{"compound": "CaMgIn2O5", "space_group": "Pbam, #55", "method": "DFT (r2SCAN)", "theoretical band gap [eV]": 2.7}
{"compound": "HgBF4", "space_group": "R-3m, #166", "method": "rev-vdW-DF2", "net magnetic moment [μB per atom]": 0.0}
{"compound": "YRhZnSi", "space_group": "Cmcm, #63", "method": "DFT (r2SCAN)", "formation energy [eV per atom]": -0.8}
{"compound": "InTi3N3", "space_group": "P4/nmm, #129", "method": "DFT (r2SCAN)", "volume [Å³ per atom]": 12}
{"compound": "TlBiSe2", "space_group": "P63/mmc", "method": "r2SCAN+rVV10", "shear modulus [GPa]": 20, "Young's modulus [GPa]": 52}
{"compound": "Sr2MgAlN3", "space_group": "P63mc", "method": "DFT (r2SCAN)", "volume [Å³ per atom]": 16}
{"compound": "YCr2As3", "space_group": "Cmcm, #63", "method": "r2SCAN+rVV10", "formation energy [eV per atom]": -0.7}
{"compound": "Cr", "space_group": "Im-3m", "system": "no spin", "method": "DFT (r2SCAN)", "volume [Å³ per atom]": 11, "experimental value": "Cr (Im-3m): volume 11.99 Å³/atom (diffraction)"}
{"compound": "Ti2GaSi", "space_group": "P4/mbm, #127", "method": "DFT (r2SCAN)", "density [g/cm³]": 5.21, "energy above competing phases [meV/atom]": 14, "cohesive energy [eV/atom]": 4.89, "states at Fermi level [per eV per atom]": 0.55}
{"compound": "LaPd2VO6", "space_group": "P-1, #2", "method": "DFT (r2SCAN)", "theoretical band gap [eV]": 0.3}
{"compound": "VZnC", "space_group": "P4/mmm", "method": "DFT (r2SCAN)", "net magnetic moment [μB per atom]": 0.0}
{"compound": "TiV2O4", "space_group": "P2/m", "method": "r2SCAN+U", "volume [Å³ per atom]": 11}
{"compound": "Li2CoO2", "space_group": "I41/acd", "system": "element: Li", "method": "r2SCAN+U", "theoretical band gap with all the Li removed [eV]": 1.06}
{"compound": "iron ditelluride", "space_group": "Pa-3, #205", "system": "double counting: fixed, bands: pbesol, kelvin: 600", "method": "PBEsol+DMFT at 600 K with a fixed double counting, paramagnetic", "paramagnet's gap by DMFT [eV]": 0.0, "mass enhancement by DMFT": 4.39, "electronic heat capacity coefficient γ by DMFT, per formula unit [mJ/(mol K²)]": 36.8, "paramagnet's largest lasting local moment along one axis by DMFT [μB]": 1.81, "largest instantaneous local moment along one axis by DMFT [μB]": 2.29, "experimental value": "FeTe2 (Pnnm): band gap 0.35 eV (electrical transport)"}
{"compound": "CoMnBO5", "space_group": "P2_1/c, #14", "method": "DFT (r2SCAN)", "density [g/cm³]": 5.03, "energy above competing phases [meV/atom]": 26, "cohesive energy [eV/atom]": 5.48}
{"compound": "Cu2PtRuO5", "space_group": "P1", "method": "DFT (r2SCAN)", "net magnetic moment [μB per atom]": 0.0}
{"compound": "niobium dioxyfluoride", "space_group": "P4mm, #99", "method": "DFT (r2SCAN)", "formation energy [eV per atom]": -3.0}
{"compound": "La3Zr5Ta2", "space_group": "P4/mmm", "method": "DFT (r2SCAN)", "net magnetic moment [μB per atom]": 0.0}
{"compound": "Sr2Fe3O6Se", "space_group": "I-42m, #121", "method": "hybrid DFT (HSE06)", "volume [Å³ per atom]": 20}
{"compound": "ReFe6B3", "space_group": "P6_3mc, #186", "method": "DFT (r2SCAN)", "volume [Å³ per atom]": 10}
{"compound": "Ca2FeCu2ZnAs4", "space_group": "P3m1, #156", "method": "DFT (r2SCAN)", "largest atomic moment [μB]": 3.19, "magnetisation [T]": 0.00, "size of the spin polarisation at Fermi level [%]": 0.00, "lead of parallel spins over the best other order [meV per magnetic atom]": -191}
{"compound": "Fe2AgGe", "space_group": "P3, #143", "method": "DFT (r2SCAN)", "theoretical band gap [eV]": 0.0}
{"compound": "InRhF6", "space_group": "R-3", "method": "derived from VASP (r2SCAN) and from the RPA on formation and cohesion (on r2SCAN's orbitals)", "excess of the RPA's formation energy over the functional's [eV per atom]": 0.16}
{"compound": "FeB3", "space_group": "P2_1/m, #11", "method": "DFT (PBEsol)", "volume [Å³ per atom]": 7}